formula, symmetry, case, theory, remark, result, measured
gallium aluminum oxide (GaAl3O6), "R-3, #148", R-3 order with 12% unlike pairs, LDA, doubtful: it includes the strain energy of another functional's geometry, energy difference ΔE with respect to the R3 ordered configuration 5.068 meV per atom, -
vanadium molybdenum carbide (VMoC2), "P4/mmm, #123", -, LDA, -, DOS within ~0.2 eV of E_F 0.531 states/eV per atom; average v_F 5.692 10⁵ m/s, -
W3MoSSe7, "P3m1, #156", "+2% biaxial strain in the (0001) plane, other dimensions held", GFN1-xTB (tight binding), -, calculated energy gap 1.04 eV, -
HfGeO4, Cmmm, -, LDA, -, calculated min. direct gap 1.633 eV, -
hafnium titanium nitride (HfTiN), "Pmn21, #31", +2.4% uniaxial strain along [010], PBE, -, a 3.135 Å; b 5.332 Å; lattice constant c 5.044 Å; mass density 9.469 g/cm3; average nearest-neighbor distance ⟨d_NN⟩ 2.143 Å; shortest Hf nearest-neighbour distance 2.229 Å, -
gallium indium nitride (Ga2InN3), "P-3m1, #164", -, LDA, -, conduction-band effective mass 0.22 mₑ, -
Nb-V compound NbV, "Cmmm, #65", +2.25% shear strain between [100] and [001], PBE, -, lowest optical-branch frequency at the BZ center (negative for an imaginary mode) 141.4 1/cm, -
Sr3CoIrO6, R-3c, -, PBE, -, calculated energy gap 0.00 eV, -
Nb-Mo compound NbMo2, "P-3m1, #164", +4.5% shear strain between [1-100] and [0001], PBE, without LO-TO splitting, highest-frequency Γ mode without LO–TO splitting 239 1/cm, -
CaTiO2F2, "R3m, #160", -, WC, -, calculated min. direct gap 2.874 eV, -
rutile SnO2, P42/mnm, -, PBE, -, calculated energy gap 0.79 eV, "band gap 3.8 eV (rutile, powder, UV-vis-NIR diffuse reflectance)"
lutetium titanium aluminum oxide (LuTiAl2O6), "P4/mmm, #123", -, PBE, -, mass density 6.384 g/cm3; average nearest-neighbor distance ⟨d_NN⟩ 1.974 Å; a 5.158 Å; lattice constant c 3.645 Å; mean bond length between the Ti site and its 12 nearest neighbours 2.575 Å, -
TaNbO5, Cm, -2.25% biaxial strain in the (001) plane, HSE06@PBE, -, calculated energy gap 4.88 eV, -
CsCdBr3, P63/mmc, -, HSE06@PBE, -, calculated energy gap 4.06 eV, optical gap 4.1 eV (experimental value quoted from earlier work)
Hg3ZnS2Se2, "Cm, #8", on the lattice of Cd3ZnS2Se2, PBEsol, -, calculated energy gap 0.00 eV, -
In3GaBi4, Pmm2, +2.4% biaxial strain in the (100) plane, PBE+D4, -, DOS within ~0.2 eV of E_F 0.294 states/eV per atom; E_strain 3.595 meV per atom; mean in-plane normal stress in the tension-positive convention 0.653 GPa, -
iron nickel oxide (FeNi2O4), "Fd-3m, #227", +1.5% biaxial strain in the (001) plane, MACE-MPA-0 (machine-learned potential), -, V/N 10.6 Å3/atom, -
platinum nickel silicide (PtNiSi2), "Pmn21, #31", +3% uniaxial strain along [010], LAK, -, DOS within ~0.2 eV of E_F 0.265 states/eV per atom, -
Cs2LiVS4, Fddd, -1.2% uniaxial strain along [010], PBEsol, -, V/N 29.6 Å3/atom, unstrained Cs2LiVS4 (Fddd): volume 29.98 Å³/atom (diffraction)
bismuth oxide (Bi2O3), "P-4b2, #117", -, HSE06, -, calculated energy gap 1.36 eV, "Bi2O3 (phase not stated): band gap 2.8 eV (300 K, direct)"
barium calcium titanium oxide (BaCaTi2O6), "P4/mmm, #123", +2% uniaxial strain along [001], PBE, -, V/N 12.5 Å3/atom, -
titanium oxide (TiO2), "P3121, #152", +0.75% uniaxial strain along [0001], PBE, -, average transverse strain -0.322 %, -
TaSTe, -, "nanosheet, +4% biaxial strain in its plane", SevenNet-0 (machine-learned potential), without LO-TO splitting, highest-frequency Γ mode without LO–TO splitting 238 1/cm, -
vanadium manganese oxide (VMn5O8), "C2/m, #12", -, PBE+U, -, V/N 12.1 Å3/atom, -
palladium nickel germanide (PdNi3Ge4), "Pm, #6", at 1.5 GPa, PBE, -, V/N 14.3 Å3/atom, -
W3Al, Immm, +3.6% uniaxial strain along [001], PBE, -, largest Al–ligand distance in the first coordination shell 3.148 Å; average transverse strain -1.052 %, -
NbMoGe2Si2, F222, -, PBE, -, DOS within ~0.2 eV of E_F 0.475 states/eV per atom, -
ZrSSe, "C2/m, #12", -, PBE+D3(BJ), -, mass density 4.820 g/cm3; average nearest-neighbor distance ⟨d_NN⟩ 2.599 Å; a 13.39 Å; b 3.682 Å; lattice constant c 6.377 Å; lattice angle β of the conventional cell 117.5 deg, -
Hf-Zr-Au-Al compound HfZrAu2Al2, "P-62m, #189", -, PET-OMat-S (machine-learned potential), -, incompressibility 130 GPa, -
MgZn3S3Te, "P3m1, #156", -, PBEsol, -, lowest optical-branch frequency at the BZ center (negative for an imaginary mode) 42.17 1/cm, -
vanadium nickel silicide (VNiSi), "F-43m, #216", -, HSEsol, -, maximum site-projected spin moment 1.099 μ_B, -
TiC, Fm-3m, on the lattice of HfC, PBEsol, without LO-TO splitting, highest-frequency Γ mode without LO–TO splitting 329 1/cm, -